{"compound": "HfSnO4", "space_group": "P2/c, monoclinic", "method": "PBE", "V/N [Å³/atom]": 14.3}
{"compound": "YSc2N3", "space_group": "Immm, orthorhombic", "method": "r2SCAN", "calculated band gap [eV]": 0.40}
{"compound": "Ge7Si5", "space_group": "P3m1, trigonal", "method": "MACE-MPA-0 (machine-learned potential)", "E_f [eV atom⁻¹]": 0.01}
{"compound": "CoCuBC", "space_group": "Amm2", "system": "Al substituting for Co, 1 in 8", "method": "PBEsol", "mean density of states in a window of roughly ±0.4 eV centred on EF [states/eV per atom]": 0.482, "spin polarisation in the vicinity of the Fermi level [%]": -7.71, "total spin moment per cell [Bohr magnetons]": 1.117, "largest local magnetic moment (spin contribution) [Bohr magnetons]": 0.406}
{"compound": "Zn2CdS3", "space_group": "Cmc21, orthorhombic", "system": "(100)-oriented surface, 17.8 Å thin film", "method": "HSE06@PBE", "IP [eV]": 6.95}
{"compound": "Ti2N2O", "space_group": "Cmc21, orthorhombic", "system": "(110)-oriented surface, 20.8 Å thin film", "method": "PBE", "remark": "doubtful: the cells may differ in a second way, such as a distortion that only some of them made, so their differences needn't come from the stated change", "calculated minimum direct energy gap [eV]": 0.885}
{"compound": "ZrSeTe", "space_group": "P-3m1, trigonal", "system": "Se-site As, 1 out of 8", "method": "PBE+D3(BJ)", "unit-cell parameter a [Å]": 3.810, "c lattice constant [Å]": 12.56, "average distance from the dopant site to its 3 nearest neighbors [Å]": 2.638, "volumetric strain based on volume per atom [%]": -0.609}
{"compound": "HfZrSi2O8", "space_group": "I-4", "system": "neutral Hf-on-Si antisite (site 1 of 2), 24-atom cell", "method": "HSE03", "calculated widest band gap in the vicinity of the Fermi level [eV]": 5.729, "calculated energy gap between occupied and unoccupied states [eV]": 5.729}
{"compound": "In", "space_group": "Im-3m", "method": "LDA", "mean density of states in a window of roughly ±0.4 eV centred on EF [states/eV per atom]": 0.447, "direction-averaged Drude plasma frequency [eV]": 10.93, "(ρλ)_avg over directions [10⁻¹⁶ Ω m²]": 6.587, "experimental value": "In (I4/mmm): plasma energy = 10.9 eV (unrestricted Drude plus two-Lorentz fit)"}
{"compound": "Cd2I3Cl", "space_group": "R-3m, rhombohedral", "system": "2D sheet, 2-layer-thick film", "method": "r²SCAN+D3(BJ)", "calculated minimum direct energy gap [eV]": 2.540}
{"compound": "Ti3VCN", "space_group": "Imm2, orthorhombic", "system": "(100)-oriented surface, 6.1 Å thin film", "method": "optB88-vdW", "remark": "doubtful: it includes the strain energy of another functional's geometry", "specific surface energy [J m-2]": 2.30}
{"compound": "Hf2TiNbO8", "space_group": "I-4m2, tetragonal", "method": "PBEsol", "remark": "doubtful", "mean density of states in a window of roughly ±0.4 eV centred on EF [states/eV per atom]": 0.369, "spin polarisation in the vicinity of the Fermi level [%]": 27.64}
{"compound": "FeCoSi4", "space_group": "R-3m", "system": "Zn substituting for Fe, 1 in 4", "method": "PBE", "unit-cell parameter a [Å]": 3.828, "c lattice constant [Å]": 18.75, "average distance from the dopant site to its 8 nearest neighbors [Å]": 2.484, "volumetric strain based on volume per atom [%]": 2.349}
{"compound": "BaClBr", "space_group": "P4/nmm, tetragonal", "system": "(100)-oriented surface, 7.4 Å thin film", "method": "PBE0@PBE", "IP [eV]": 8.39}
{"compound": "1T'-molybdenum(IV) telluride", "system": "Mo-site In (site 1 of 2), doped with 25% indium", "method": "LDA (VWN)", "mean density of states in a window of roughly ±0.4 eV centred on EF [states/eV per atom]": 0.501}
{"compound": "zinc blende gallium(III) arsenide", "space_group": "F-43m, cubic", "system": "(110)-oriented surface, 10.2 Å thin film", "method": "PBE", "avg. NN distance rNN [Å]": 2.482, "extent of the slab's atomic coordinates along the surface normal [Å]": 8.628, "min. internuclear distance [Å]": 2.464}